DFT results

At the DFT-HSE06 level, stannic oxide in Imm2, No. 44 shows a V/N of 12.4 A^3/atom. When SnO2 (P42/mnm) is measured, the volume is 11.91 Å³/atom (diffraction). At the DFT-r2SCAN level, Li₂PdSn in F-43m, No. 216 shows an E_f of -0.59 eV per atom.